- orthorhombic SnMoS4 [Imma, #74]: PBE lattice constant a 6.706 Å, lattice constant b 7.732 Å, lattice constant c 10.78 Å, density 4.073 g/cm³, mean distance to the nearest neighbour 2.449 Å
- orthorhombic Sn3ZnO4 [Pmm2, #25], biaxially strained by -1.5% in the (001) plane: PBE+D3(BJ) lattice constant a 3.760 Å, lattice constant b 7.656 Å, lattice constant c 4.710 Å, density 5.946 g/cm³, mean distance to the nearest neighbour 2.114 Å, shortest distance from O to its first shell of neighbours 1.985 Å
- InScTe3 [Cc]: PBE mean distance from the Sc site to its 5 nearest neighbours 2.904 Å
- LaZrAl8 [C2/m]: TPSS density of states within about 0.2 eV of the Fermi level 0.534 states/eV per atom
- rhombohedral ordered In0.5Ga1.5O3 [R3, #146]: PBE volume 10.8 Å³/atom
- Mg2TiGeO6 [R3]: HSEsol calculated smallest direct gap 4.788 eV
- tetragonal NbCo2Al [P4/mmm, #123]: SevenNet-0 (machine-learned potential) volume 13.1 Å³/atom
- ScSb3Se2Te4, two-dimensional crystal: HSE06 calculated smallest direct gap 1.639 eV
- rhombohedral ordered In0.5Ga0.5As0.5Sb0.5 [R3m, #160]: PET-OMat-S (machine-learned potential) volume 30.2 Å³/atom
- tetragonal Mn2Fe2CoNi3 [P4mm, #99]: PBEsol lattice constant a 2.432 Å, lattice constant c 14.13 Å, density 9.072 g/cm³, mean distance to the nearest neighbour 2.419 Å, shortest distance from Fe to its first shell of neighbours 2.432 Å, longest distance from Fe to its first shell of neighbours 2.497 Å
- rhombohedral Hf3SSe5 [R3, #146]: HSE06@PBE calculated smallest direct gap 2.109 eV
- trigonal ordered GaSe0.25S0.75 [P3m1, #156]: PBE0@PBE calculated smallest direct gap 2.954 eV
- Ge2NCl, two-dimensional crystal: HSE06@PBE electron affinity 3.80 eV
- hexagonal Zr6AlSiC4 [P-6m2, #187], lattice parameters set to Ti6AlSiC4 values: AM05 calculated band gap 0.00 eV
- nitratine (NaNO3) [R-3c, #167]: r²SCAN (remark: doubtful) hole mass (harmonic mean over directions) 6.781 m_e
- alpha-Cr: PBE (remark: doubtful) density of states within about 0.2 eV of the Fermi level 0.709 states/eV per atom, mean Fermi velocity 5.212 10⁵ m/s, Drude plasma energy (mean over directions) 7.077 eV, resistivity times mean free path, ρλ (mean over directions) 5.918 10⁻¹⁶ Ω m²
- NbTa3Si4 [Pmmm], at 10 GPa: r²SCAN density of states within about 0.2 eV of the Fermi level 0.364 states/eV per atom
- wurtzite GaP, applied [0001]–[11-20] shear of +5.4%: GFN1-xTB (tight binding) energy relative to the unstrained cell 6.594 meV/atom, shear stress 1.739 GPa
- rhombohedral ordered Mg0.5Zn0.5O [R-3m, #166], biaxially strained by -2.4% in the (0001) plane: PBEsol lowest optical phonon at the zone centre (negative if imaginary) 172.7 cm⁻¹, mean electronic relative permittivity 3.957, long-wavelength refractive index (mean over directions) 1.989, birefringence (extraordinary less ordinary index) 0.007
- tetragonal ordered Sc0.5In0.5N [P4/mmm, #123]: PET-OMat-S (machine-learned potential) volume 12.3 Å³/atom
- trigonal LiCrAsBr [P3m1, #156]: revPBE lowest optical phonon at the zone centre (negative if imaginary) 81.94 cm⁻¹
- trigonal Hf3CN2 [P-3m1, #164], biaxially strained by +0.8% in the (0001) plane: PET-MAD-S 1.6 (machine-learned potential) energy relative to the unstrained cell 1.939 meV/atom, mean in-plane stress, positive in tension 3.244 GPa
- Ge2Sc2O5 [P-3m1]: rev-vdW-DF2 density 4.442 g/cm³, mean distance to the nearest neighbour 2.202 Å, lattice constant a 3.256 Å, lattice constant c 12.83 Å, mean distance from the Sc site to its 3 nearest neighbours 2.014 Å
- VSeTe, two-dimensional crystal: PBEsol largest spin moment on one atom 1.006 μB
- monoclinic HfGeSi4N8 [Pm, #6], uniaxial strain ∥ [010]: +0.75%: HSE06@PBE calculated smallest direct gap 4.324 eV
- 15R-ZnS [R3m]: MACE-MPA-0 (machine-learned potential) volume 20.2 Å³/atom; vs measured: volume 19.85 Å³/atom (15-layer polytype, diffraction)
- rutile-type IrO2, uniaxial strain ∥ [001]: -4.5%: PBE calculated band gap 0.00 eV; vs measured: unstrained IrO2 (rutile, P42/mnm): band gap 0 eV (metallic, no gap)
- hexagonal PtBi [P63/mmc, #194], lattice parameters set to PtSn values: PBEsol mean distance to the nearest neighbour 2.731 Å, mean distance from the Bi site to its 6 nearest neighbours 2.743 Å
- CsCl-type MgAu, biaxially strained by +1.5% in the (111) plane: EAM (force field) energy relative to the unstrained cell 5.365 meV/atom, mean in-plane stress, positive in tension 2.921 GPa
- trigonal CaCuFeF6 [P-31c, #163]: PBE+U volume 13.8 Å³/atom
- orthorhombic K2NiAs2 [Cmcm, #63]: HSE06 (remark: doubtful: the step to a band edge, which was taken from another method's bands, may not hold here) calculated smallest direct gap 1.396 eV
- rutile GeO2, under 3 GPa pressure: PET-MAD-S 1.6 (machine-learned potential) (remark: without LO-TO splitting) top optical phonon 858 cm-1; vs measured: GeO2 (rutile, P42/mnm) at ambient pressure: highest zone-centre phonon 870 cm⁻¹ (B2g Raman)